Calculated properties

compound & space group & case & functional & remark & result & expt. \\
\hline
B2 VRu & - & (110) biaxial strain, ε = +2% & r2SCAN & - & density of states within about 0.2 eV of the Fermi level 1.613 states/eV per atom; mean Fermi velocity 3.017 10⁵ m/s; energy relative to the unstrained cell 12.53 meV/atom; mean in-plane stress, positive in tension 7.160 GPa & - \\
Nb2AuC & P63/mmc & - & MS-PBEl & - & density of states within about 0.2 eV of the Fermi level 0.504 states/eV per atom & - \\
In3AlTe6 & R3 & - & PBEsol & - & density of states within about 0.2 eV of the Fermi level 0.115 states/eV per atom & - \\
BaPd2P2 & P4/mmm & - & LAK & - & density of states within about 0.2 eV of the Fermi level 0.198 states/eV per atom & - \\
LiRuP$_{2}$O$_{6}$ & R3, no. 146 & - & PBEsol & - & density of states within about 0.2 eV of the Fermi level 0.550 states/eV per atom; spin polarisation near the Fermi level -99.52 %; elastic constant C11 35.53 GPa; elastic constant C12 7.70 GPa; elastic constant C13 0.10 GPa; elastic constant C33 0.60 GPa & - \\
PtPd$_{2}$ & P$\bar{3}$m1, no. 164 & - & r2SCAN & - & density of states within about 0.2 eV of the Fermi level 1.883 states/eV per atom; mean Fermi velocity 3.062 10⁵ m/s; Drude plasma energy (mean over directions) 7.195 eV; Drude plasma energy (in the basal plane) 7.322 eV; Drude plasma energy (along c) 6.933 eV; resistivity times mean free path, ρλ (mean over directions) 4.876 10⁻¹⁶ Ω m² & - \\
CaCd5 & P6/mmm & - & PBEsol+SOC & - & density of states within about 0.2 eV of the Fermi level 0.377 states/eV per atom & - \\
BaLaZn$_{2}$Si$_{2}$ & P$\bar{3}$m1, no. 164 & - & LAK & - & density of states within about 0.2 eV of the Fermi level 0.534 states/eV per atom & - \\
Au$_{2}$Al & I4/mcm, no. 140 & at the lattice parameters of Au$_{2}$In & SCAN & doubtful & density of states within about 0.2 eV of the Fermi level 0.310 states/eV per atom & - \\
TiGeSi & P4/mmm, no. 123 & - & PBEsol & - & density of states within about 0.2 eV of the Fermi level 0.817 states/eV per atom; Drude plasma energy (mean over directions) 5.395 eV; Drude plasma energy (in the basal plane) 5.465 eV; Drude plasma energy (along c) 5.252 eV; resistivity times mean free path, ρλ (mean over directions) 8.801 10⁻¹⁶ Ω m²; resistivity times mean free path, ρλ (in the basal plane) 8.570 10⁻¹⁶ Ω m² & - \\
PtPbAsO$_{6}$ & P312, no. 149 & - & HSE06 & - & density of states within about 0.2 eV of the Fermi level 0.316 states/eV per atom; shear modulus (Hill average) 66.31 GPa; Young's modulus (Hill average) 170.8 GPa; elastic constant C11 299.3 GPa; elastic constant C12 139.1 GPa; elastic constant C13 78.71 GPa & - \\
SrLaCu2P2 & P-3m1 & - & r2SCAN & - & density of states within about 0.2 eV of the Fermi level 0.321 states/eV per atom; Drude plasma energy (mean over directions) 2.493 eV; Drude plasma energy (in the basal plane) 3.018 eV; Drude plasma energy (along c) 0.663 eV; resistivity times mean free path, ρλ (mean over directions) 28.93 10⁻¹⁶ Ω m²; resistivity times mean free path, ρλ (in the basal plane) 19.80 10⁻¹⁶ Ω m² & - \\
fluorite-type NiSi$_{2}$ & - & - & r2SCAN & - & density of states within about 0.2 eV of the Fermi level 0.271 states/eV per atom; mean Fermi velocity 6.639 10⁵ m/s; Drude plasma energy (mean over directions) 5.351 eV; resistivity times mean free path, ρλ (mean over directions) 13.86 10⁻¹⁶ Ω m² & plasma energy 4.6 eV \\
ZrGa$_{2}$Al & I$\bar{4}$m2, no. 119 & - & WC & - & density of states within about 0.2 eV of the Fermi level 0.292 states/eV per atom; mean Fermi velocity 7.035 10⁵ m/s & - \\
Mn2PtGe & P4/mmm & -2.4% uniaxial strain along [100] & HSE12 & - & density of states within about 0.2 eV of the Fermi level 0.282 states/eV per atom; spin polarisation near the Fermi level -4.05 %; largest spin moment on one atom 4.403 μB; energy relative to the unstrained cell 3.018 meV/atom; uniaxial stress, positive in tension -2.368 GPa & - \\
HfNbInAl & P4mm & - & r2SCAN & - & density of states within about 0.2 eV of the Fermi level 0.423 states/eV per atom; mean Fermi velocity 4.463 10⁵ m/s; Drude plasma energy (mean over directions) 4.050 eV; Drude plasma energy (in the basal plane) 4.348 eV; resistivity times mean free path, ρλ (mean over directions) 17.26 10⁻¹⁶ Ω m²; resistivity times mean free path, ρλ (in the basal plane) 14.43 10⁻¹⁶ Ω m² & - \\
Ba$_{2}$HfTaO$_{6}$ & Fm$\bar{3}$m, no. 225 & - & PBEsol & - & density of states within about 0.2 eV of the Fermi level 0.193 states/eV per atom; shear modulus (Hill average) 94.83 GPa; Young's modulus (Hill average) 242.4 GPa; elastic constant C11 359.6 GPa; elastic constant C12 93.09 GPa; elastic constant C44 75.31 GPa & - \\
GeSbTe$_{3}$ & R3m, no. 160 & ε = -2.4% along [1$\bar{1}$00], all other strain components zero & r2SCAN & - & density of states within about 0.2 eV of the Fermi level 0.423 states/eV per atom & - \\
Ag$_{5}$Al & P4/mmm, no. 123 & ε = +1.5% along [100], all other strain components zero & v2-sregTM & - & density of states within about 0.2 eV of the Fermi level 0.289 states/eV per atom & - \\
Ru$_{2}$NiAl$_{3}$ & Cmmm, no. 65 & at the lattice parameters of Ru$_{2}$PtAl$_{3}$ & r2SCAN & - & density of states within about 0.2 eV of the Fermi level 0.251 states/eV per atom; Drude plasma energy (mean over directions) 4.792 eV; resistivity times mean free path, ρλ (mean over directions) 15.55 10⁻¹⁶ Ω m² & - \\
TiRh$_{2}$In & Fm$\bar{3}$m, no. 225 & - & PBEsol & - & density of states within about 0.2 eV of the Fermi level 0.928 states/eV per atom; mean Fermi velocity 2.478 10⁵ m/s & - \\
Hf$_{6}$TeSe$_{3}$ & Amm2, no. 38 & at the lattice parameters of Ti$_{6}$TeSe$_{3}$ & r2SCAN+rVV10 & - & density of states within about 0.2 eV of the Fermi level 0.346 states/eV per atom & - \\
Nb$_{2}$SiP & P4mm, no. 99 & - & r2SCAN & - & density of states within about 0.2 eV of the Fermi level 0.477 states/eV per atom; mean Fermi velocity 4.456 10⁵ m/s; Drude plasma energy (mean over directions) 4.428 eV; Drude plasma energy (in the basal plane) 5.169 eV; Drude plasma energy (along c) 2.323 eV; resistivity times mean free path, ρλ (mean over directions) 14.40 10⁻¹⁶ Ω m² & - \\
MgHfPtZn & F$\bar{4}$3m, no. 216 & (001) biaxial strain, ε = -0.75% & HSE12s & - & density of states within about 0.2 eV of the Fermi level 0.371 states/eV per atom; mean Fermi velocity 5.062 10⁵ m/s; energy relative to the unstrained cell 0.687 meV/atom; mean in-plane stress, positive in tension -0.893 GPa & - \\